- Bi2WO6 (space group Cmce): DFT (r2SCAN) average volume per atom 13.5 Å3/atom; vs experiment: Bi2WO6 (Pca21): volume = 13.55 Å³/atom (diffraction)
- Nb (space group Im-3m), -0.75% biaxial strain in the (001) plane: GFN1-xTB (tight binding) average volume per atom 18.9 Å3/atom; vs experiment: unstrained Nb (Im-3m): volume = 18.56 Å³/atom (diffraction)
- copper cobalt oxide Cu3Co3O8 (space group R-3m): SevenNet-0 (machine-learned potential) average volume per atom 10.2 Å3/atom
- titanium cobalt antimonide Ti5CoSb2 (space group I4/mcm), under biaxial strain of -3% in the (100) plane: PET-OMAD-S (machine-learned potential) average volume per atom 16.1 Å3/atom
- tantalum niobium phosphide TaNbP2 (space group Fmm2): DFT (PBEsol) average volume per atom 15.6 Å3/atom
- PbSi3C6 (space group R3m): rev-vdW-DF2 average volume per atom 11.2 Å3/atom
- cubic potassium hexafluorosilicate: SCAN average volume per atom 14.3 Å3/atom; vs experiment: volume = 14.99 Å³/atom (diffraction)
- LuBa2Cu3O6 (space group P4/mmm): PET-MAD-S 1.6 (machine-learned potential) average volume per atom 14.6 Å3/atom; vs experiment: volume = 14.55 Å³/atom (diffraction)
- Mg2CdZnO4 (space group P4/mmm): MACE-MPA-0 (machine-learned potential) average volume per atom 11.0 Å3/atom
- L10 NiCo: DFT (PBEsol) average volume per atom 10.4 Å3/atom
- PtCo3GeSi3 (space group R3): DFT (PBE) average volume per atom 12.2 Å3/atom
- CsCl-type ZnAu: DFT (LDA) average volume per atom 14.9 Å3/atom; vs experiment: volume = 15.48 Å³/atom (diffraction)
- cubic perovskite BaGeO3 (space group Pm-3m), started as C2/m: DFT (r2SCAN) average volume per atom 12.0 Å3/atom
- TaMoS2Se2 (space group P3m1): PBE+D3(BJ) average volume per atom 19.3 Å3/atom
- HfSi2O6 (space group C222): PET-OMAD-S (machine-learned potential) average volume per atom 16.9 Å3/atom
- magnesium zinc oxide MgZnO2 (space group R-3m), under uniaxial strain of -1% in the [0001] direction: CHGNet 0.3.0 (machine-learned potential) average volume per atom 9.8 Å3/atom
- LiInO2 (space group I41/amd), +1.2% biaxial strain in the (001) plane: DFT (LDA) average volume per atom 10.8 Å3/atom
- magnesium oxide (space group Fm-3m), under uniaxial strain of +1.5% in the [110] direction: CHGNet 0.3.0 (machine-learned potential) average volume per atom 9.7 Å3/atom; vs experiment: unstrained MgO (Fm-3m): volume = 9.28 Å³/atom (77 K, diffraction)
- PdNiGeSi (space group Pmc21): DFT (LDA) average volume per atom 13.6 Å3/atom
- CoNb3S6 (space group P6322), +1.5% biaxial strain in the (0001) plane: DFT (PBEsol) average volume per atom 16.3 Å3/atom
- Sn4S5Se3 (space group R3m): PET-OMAD-S (machine-learned potential) average volume per atom 24.1 Å3/atom
- tantalum niobium oxide TaNbO5 (space group I4mm): DFT (PBEsol) average volume per atom 18.8 Å3/atom
- Na2H2OSe (space group Pm): DFT (PBEsol) average volume per atom 15.7 Å3/atom
- Ge3C (space group P-4m2): DFT (LDA) average volume per atom 16.5 Å3/atom
- copper cobalt indium sulfide CuCo4InS8 (space group F-43m), at p = 4 GPa: DFT (PBE) average volume per atom 15.8 Å3/atom
- cadmium diarsenide (space group I4122), under biaxial strain of +2% in the (001) plane: PW91 average volume per atom 27.4 Å3/atom
- Au2Pb (space group Fd-3m), +0.8% biaxial strain in the (001) plane: DFT (PBEsol) (remark: doubtful: the k-mesh, or the interpolation on it, may be too coarse) average volume per atom 21.0 Å3/atom; vs experiment: unstrained Au2Pb (Fd-3m): volume = 20.75 Å³/atom (diffraction)
- lead hafnium tin oxide Pb2HfSnO6 (space group P4/m), under biaxial strain of -0.75% in the (001) plane: SevenNet-0 (machine-learned potential) average volume per atom 14.0 Å3/atom
- gallium indium nitride GaInN2 (space group R-3m): PET-MAD-S 1.6 (machine-learned potential) average volume per atom 11.0 Å3/atom
- scandium aluminum phosphide ScAl2P3 (space group P-6m2): DFT (PBE) average volume per atom 17.2 Å3/atom
- Ge2ZrTiO6 (space group Fm-3m): MACE-MPA-0 (machine-learned potential) average volume per atom 13.0 Å3/atom
- gallium chromium oxide GaCrO3 (space group R3c): DFT (PBE) average volume per atom 10.0 Å3/atom